Calculations on cryolite (sodium aluminum fluoride) with DFT (r2SCAN) yield a cell volume per atom of 12 Å³ per atom. As measured, it has a volume of 11.79 Å³/atom (295 K, diffraction).

With DFT (r2SCAN), we obtain for A-type cerium sesquioxide a ΔHf of -3.6 eV per atom. In the lab, Ce2O3 (P-3m1) shows a formation enthalpy of -1796.2 kJ/mol (298 K).

With our DFT code (r2SCAN), we obtain for SnO with 10^17 lithium dopant atoms per cubic centimetre, synthesized at 400 °C with the anion share set to 1 (remark: in holes, at the solubility limit) a log10 of the doping limit in cm⁻³ of 19.66.

Calculations on the surface dimer with H-capped Si on the left and OH-capped Si(O)(O) on the right with VASP (PBE, half hole) yield an oxygen 1s binding-energy shift ΔEB of 0.84 eV, a Si 2p binding energy shift of the left atom of 0.46 eV and a 2p core-level shift (CLS) of the right-hand silicon atom of 2.96 eV.

Calculations on half-Heusler YNiSb with r2SCAN+rVV10 yield a ΔHf of -1.0 eV per atom.

Calculations on Re47In (P-62m) with DFT (r2SCAN) yield a ΔHf of 0.0 eV per atom.

With DFT (r2SCAN), we obtain for Rb2MoO4 (rubidium molybdate) (P2_1/c) an EST (electron) of 1.01 eV, a depth of the electron polaron state below the conduction band minimum of 2.23 eV and a depth of the small electron polaron state localised on molybdenum of 2.23 eV.

With r2SCAN+rVV10, we obtain for NbO2Br (niobium dioxide bromide) (Pbcm) a cell volume per atom of 17 Å³ per atom.